Compound & Space group & Case & Method & Remark & Theoretical E$_{gap}$ [eV] & expt. \\
\hline
CaIrIn2 & Cmcm & (010) surface, 10.4 Å film & HSE06 & - & 0.0 & - \\
monoclinic S2 Sb4 Se1 Te3 & Cm & - & GW (G0W0@r²SCAN) & - & 0.7 & - \\
trigonal Cd2 Se3 Zn1 & P31m & (10-10) slab, film thickness 18.8 Å & HISS & - & 2.5 & bulk Cd2 Se3 Zn1 (alloy, P63mc): band gap = 1.99 eV (295 K, photoluminescence) \\
Tl3Al3Se4Te2 & Cm & - & HSE06+D3(BJ) & - & 0.5 & - \\
Hf4Co2SnSb & P-1 & - & AM05 & - & 0.0 & - \\
Y5SnS4 & I4/m & (110) surface, 12.5 Å film & HSE06 & - & 0.0 & - \\
tetragonal Mn1 Ru3 V2 & P4/mmm & (110) slab, film thickness 8.5 Å & PBEsol+DMFT & not the ground state & 0.0 & - \\
hexagonal C2 In1 Sn1 Y4 & P-6m2 & (11-20) slab, film thickness 8.9 Å & r²SCAN & - & 0.0 & - \\
MgO & Fm-3m & - & LDA & - & 5.1 & band gap = 7.8 eV (direct) \\
La5Pt2 & C2/c & (001) surface, 3.6 Å film & PBEsol & - & 0.0 & - \\
cubic Cu1 Pt1 Sb1 & F-43m & - & HSEsol & - & 0.0 & - \\
orthorhombic Ca1 Fe1 P2 Rh1 & F222 & - & HSE06 & - & 0.0 & - \\